First-principles data

Sn₄Sr (#63)
functional: r²SCAN
remark: metallic, and in good metals electrons carry most of the heat
bulk over shear modulus: 2.66
longitudinal sound speed: 3.22 km/s
transverse sound speed: 1.61 km/s
mean sound speed: 1.81 km/s
Debye temperature: 175 K
minimum lattice thermal conductivity: 0.38 W/(m K)
experimental value: Debye temperature = 170 K (roughly, from the low-temperature heat capacity, on a single crystal)

Cu₄MgSc₅ (#123)
functional: r²SCAN
remark: metallic, and in good metals electrons carry most of the heat
bulk over shear modulus: 1.86
longitudinal sound speed: 5.42 km/s
transverse sound speed: 3.03 km/s
mean sound speed: 3.37 km/s
Debye temperature: 381 K
minimum lattice thermal conductivity: 0.92 W/(m K)

Ga₃Ru₂Sr (#63)
functional: r²SCAN
remark: metallic, and in good metals electrons carry most of the heat
bulk over shear modulus: 2.70
longitudinal sound speed: 4.56 km/s
transverse sound speed: 2.27 km/s
mean sound speed: 2.55 km/s
Debye temperature: 285 K
minimum lattice thermal conductivity: 0.72 W/(m K)

MnO₆SnTe (#150)
functional: r2SCAN+U
bulk over shear modulus: 2.31
longitudinal sound speed: 6.27 km/s
transverse sound speed: 3.28 km/s
mean sound speed: 3.67 km/s
Debye temperature: 478 K
minimum lattice thermal conductivity: 1.4 W/(m K)

AsScV (#62)
functional: r²SCAN
remark: metallic, and in good metals electrons carry most of the heat
bulk over shear modulus: 1.44
longitudinal sound speed: 6.28 km/s
transverse sound speed: 3.77 km/s
mean sound speed: 4.17 km/s
Debye temperature: 487 K
minimum lattice thermal conductivity: 1.2 W/(m K)

Pd₃TiZn (#15)
functional: r²SCAN
remark: metallic, and in good metals electrons carry most of the heat
bulk over shear modulus: 3.30
longitudinal sound speed: 4.97 km/s
transverse sound speed: 2.31 km/s
mean sound speed: 2.60 km/s
Debye temperature: 316 K
minimum lattice thermal conductivity: 0.89 W/(m K)

PdTe₂ (#36)
functional: r2SCAN+rVV10
remark: metallic, and in good metals electrons carry most of the heat
bulk over shear modulus: 3.50
longitudinal sound speed: 2.94 km/s
transverse sound speed: 1.34 km/s
mean sound speed: 1.51 km/s
Debye temperature: 152 K
minimum lattice thermal conductivity: 0.36 W/(m K)
experimental value: PdTe2 (trigonal CdI2 type, P-3m1): Debye temperature = 202 K (single crystal, calorimetric, thermal relaxation calorimetry)

AgMnIn2Te4 (Fmm2)
functional: r2SCAN+rVV10
remark: metallic, and in good metals electrons carry most of the heat
bulk over shear modulus: 3.39
longitudinal sound speed: 2.89 km/s
transverse sound speed: 1.33 km/s
mean sound speed: 1.50 km/s
Debye temperature: 138 K
minimum lattice thermal conductivity: 0.30 W/(m K)